First-principles data

crystal	space group	case	theory	volume [Å³/atom]	observed
arsenic monosulfide (AsS)	C2/c, no. 15	external pressure of 1.5 GPa	HSE06+D3	24	AsS (C2/c) at ambient pressure: volume = 25.36 Å³/atom (diffraction)